Calculated properties

* intermetallic Ba3Pt4Ga2 (C2/m): r2SCAN Ba 5p orbital occupancy per atom 6.0, mean energy of the filled barium 5p states measured from the Fermi level -13.72 eV, Pt 5d orbital occupancy per atom 9.2, mean energy of the filled platinum 5d states measured from the Fermi level -2.97 eV, Ga 4s orbital occupancy per atom 1.4, mean energy of the filled gallium 4s states measured from the Fermi level -6.59 eV
* Mg6Pt5Au (Cmmm): r2SCAN C11 201 GPa, C12 88.9 GPa, C13 108 GPa, C22 200 GPa, C23 109 GPa, C33 161 GPa
* Sr5As3 (P63/mcm): r2SCAN+rVV10 heat of formation -1.29 eV atom⁻¹
* EuB6 (Pm-3m): r2SCAN largest sphere-integrated spin magnetisation 6.73 μB
* MgCoSnO4 (Imma): r2SCAN+U electron effective mass along b 0.31 m_0, effective electron mass in the c direction 0.34 m_0, electron effective mass me* along the a direction 0.37 m_0
* intermetallic YRh2Sn (Fm-3m): r2SCAN ε2 at 3 eV excluding the intraband (Drude) term 15, ε2 at 5 eV excluding the intraband (Drude) term 10
* Rb4CuF7 (rubidium copper fluoride) (C2/m): r2SCAN shifted to the HSE06 gap index of refraction at 8° to the a-axis for a wavelength of 589 nm 1.53, refractive index at 589 nm approximately along c* 1.68, refractive index for 589 nm light polarised parallel to the b-axis 1.75
* Ca2NiPt3Sb4 (calcium nickel platinum antimonide) (P-4m2): r2SCAN ε2 at 3 eV excluding the intraband (Drude) term 9.2, ε2 at 5 eV excluding the intraband (Drude) term 8.0
* HfRuGe (hafnium ruthenium germanide) (P-62m): r2SCAN Ge 4p orbital occupancy per atom 3.0, mean energy of the filled germanium 4p states measured from the Fermi level -3.98 eV
* Ce3EuO4Br4 (P4mm), 151Eu Mössbauer spectrum: r2SCAN+rVV10 isomeric shift of Eu referred to EuF3 -6.5 mm/s
* intermetallic SrYZn4 (P6/mmm): r2SCAN ε2 at 3 eV excluding the intraband (Drude) term 7.9, ε2 at 5 eV excluding the intraband (Drude) term 5.2
* Bi2ZnF11 (bismuth zinc fluoride) (Ibam): r2SCAN average Bader charge of Bi 2.82 e, average Bader charge of Zn 1.60 e, average Bader charge of F -0.66 e
* Ta2GeC (R3m): r2SCAN main component Vzz of the EFG tensor at Ge -10.1 ×10²¹ V/m², quadrupole asymmetry parameter for germanium 0.00, absolute value of eQV_zz/h at the germanium nucleus 48.1 MHz, max. NQR freq. (Ge) 8.01 MHz, main component Vzz of the EFG tensor at C -0.13 ×10²¹ V/m², quadrupole asymmetry parameter for carbon 0.00
* intermetallic TiPt6Zn (P4/mmm): r2SCAN bulk modulus B 247 GPa
* C22H32N12O10Zn (P-1): r2SCAN+rVV10 ΔE(VB1–VB2) 0.01 eV
* intermetallic Ca5RhPd4 (P4/mmm): r2SCAN Rh 4d orbital occupancy per atom 8.9, mean energy of the filled rhodium 4d states measured from the Fermi level -1.52 eV, Pd 4d orbital occupancy per atom 9.7, mean energy of the filled palladium 4d states measured from the Fermi level -2.73 eV
* Pb9As4S15 (R3m): HSE06 computed direct band gap 2.28 eV, computed band gap with SOC 1.93 eV, computed direct gap Eg,dir with spin-orbit coupling included 2.04 eV [experiment: band gap 1.59 eV (gratonite, powder, diffuse reflectance spectroscopy), band gap 1.6 eV (gratonite)]
* NdMoReO8 (P21/c): r2SCAN mean atomic volume 17.1 A^3/atom [experiment: volume 16.82 Å³/atom (diffraction)]
* intermetallic Zr6RuZn (I4/mmm): r2SCAN mean atomic volume 20.5 A^3/atom
* intermetallic CaRh2Zn2 (P4/mbm): r2SCAN main component Vzz of the EFG tensor at Ca 5.41 ×10²¹ V/m², quadrupole asymmetry parameter for calcium 0.00, absolute value of eQV_zz/h at the calcium nucleus 5.33 MHz, max. NQR freq. (Ca) 1.14 MHz, main component Vzz of the EFG tensor at Rh -6.59 ×10²¹ V/m², quadrupole asymmetry parameter for rhodium 0.55
* Hf2CS MAX phase (P63/mmc): r2SCAN C11 338 GPa, C12 91.5 GPa, C13 110 GPa, C33 353 GPa, C44 151 GPa
* Na2MgB4N4H20 (I41/a): r2SCAN heat of formation -0.42 eV atom⁻¹
* SrPd12P6 (R-3m): r2SCAN main component Vzz of the EFG tensor at Sr -1.40 ×10²¹ V/m², quadrupole asymmetry parameter for strontium 0.00, absolute value of eQV_zz/h at the strontium nucleus 10.3 MHz, max. NQR freq. (Sr) 1.72 MHz, main component Vzz of the EFG tensor at P -1.50 ×10²¹ V/m², quadrupole asymmetry parameter for phosphorus 0.62
* NpCu2Ge2 (I4/mmm): r2SCAN bare intraband plasma frequency ħω_p 3.86 eV, lowest plasmon frequency 15.76 eV, percentage of solar radiation absorbed by an opaque slab 46 %, visible transmittance T_vis at a film thickness of 10 nm 26 %, mean imaginary part of the interband dielectric function from 800 to 2500 nm 28
* intermetallic TaWCrMn (F-43m): r2SCAN DOS at EF with SOC 0.16 per eV per atom, SOC-corrected cohesive energy 5.41 eV atom⁻¹
* intermetallic Ba2CaPt7Al2 (R-3m): r2SCAN (remark: metallic, and in good metals electrons carry most of the heat) ratio of bulk modulus to shear modulus 2.55, longitudinal wave speed cL 3.81 km/s, sound velocity vT (shear mode) 1.94 km/s, mean sound velocity vm 2.17 km/s, Debye characteristic temperature 239 K, lower limit of lattice thermal conductivity 0.59 W/m-K
* TlPbRhF6 (thallium lead rhodium fluoride) (P-31c): r2SCAN+SOC spin splitting of the valence band 0.00 meV, valence-band spin-splitting constant 0.00 eV Å, energy separation of the spin-split conduction bands 0.00 meV, spin-splitting coefficient αCB 0.00 eV Å
* intermetallic La2Fe2Ni15 (R-3m): r2SCAN ωp 2.90 eV, rms band velocity at the Fermi level 2.12 ×10⁵ m/s, bulk resistivity × electron mean free path 16.8 ×10⁻¹⁶ Ω m², lowest plasma frequency ωp 2.85 eV, largest principal plasma frequency 3.00 eV, product of resistivity and electron mean free path along the most favourable axis 14.4 ×10⁻¹⁶ Ω m²
* Cs2Cu3ThF12 (cesium copper thorium fluoride) (C2): r2SCAN+U magnitude of the Cu spin magnetic moment with spin-orbit coupling 0.80 μB
* intermetallic Ba2Pd2Ga (R-3m): r2SCAN+rVV10 mean atomic volume 31.9 A^3/atom
* rhombohedral LaFeO3: GW (G0W0@r2SCAN) computed energy gap 3.03 eV
* intermetallic YAgGa2Al2 (P-3m1): r2SCAN heat of formation -0.34 eV atom⁻¹